Crystal; Space group; System; Method; Remark; Result; measured
Ge₃HfNb₂O₉; P4mm, tetragonal; -; r²SCAN; -; N(E) within ~0.4 eV of EF 0.224 states/eV per atom; -
CdZnSSe; Pmm2; +1.2% uniaxial strain along [010]; r²SCAN; -; directional harmonic mean hole mass ⟨1/mh*⟩⁻¹ 0.323 m_e; -
ScAlO₃; R32, rhombohedral; -; rigid-ion Morse (force field); -; volume per atom 10 Å^3/atom; ScAlO3 (Pnma): volume = 9.30 Å³/atom (293 K, diffraction)
CaCdZnO₃; P3m1, trigonal; -; SevenNet-l3i5 (machine-learned potential); -; "Hill-averaged shear modulus GH 22.01 GPa; modulus of elasticity (Hill average) 61.20 GPa; c11 121.6 GPa; c12 76.23 GPa; c13 76.67 GPa; c33 133.6 GPa"; -
ordered SnSe₀.₂₅Te₀.₇₅; P4/mmm, tetragonal; -; PET-OMat-S (machine-learned potential); -; "c44 9.85 GPa; Poisson's ratio νH in the Hill approximation 0.278; longitudinal acoustic velocity (polycrystalline average) 3.269 km s⁻¹; isotropic aggregate VS 1.812 km s⁻¹; Debye temperature (elastic) 189.9 K"; -
monoclinic HfO2; P21/c; +0.5% biaxial strain in the (010) plane; PET-OMAD-S (machine-learned potential); -; volume per atom 11 Å^3/atom; unstrained HfO2 (P21/c): volume = 11.53 Å³/atom (diffraction)
HfSiO4; P-421m; at 10 GPa; HSE06; -; computed lowest direct bandgap 4.881 eV; -
RbTaO3; Amm2; -; r²SCAN; doubtful: the cell is unstable against strain in DFT; incompressibility 133 GPa; -
Zr2TiNiSi4; Pm; -3% uniaxial strain along [010], other dimensions held; PET-OMat-S (machine-learned potential); -; "ΔE vs. the undeformed cell 10.64 meV/atom; uniaxial tensile stress (negative in compression) -7.643 GPa"; -
Nb₄Ni₃Zn₅; P6₃/mmc, hexagonal; -; PBE; -; total magnetic moment per atom 0.0 μB/atom; -
ordered MoSe₀.₇₅Te₁.₂₅; Pm, monoclinic; -; r2SCAN+D3(BJ); -; "unit-cell edge length a 6.162 Å; b-axis lattice constant 3.418 Å; lattice constant c 13.59 Å; crystallographic density Dx 7.309 g/cm³; average nearest-neighbor distance 2.643 Å; conventional-cell β 92.55 deg"; -
Ba₂SnPbO₆; P4/mmm, tetragonal; -; r²SCAN; doubtful; N(E) within ~0.2 eV of EF 0.018 states/eV per atom; -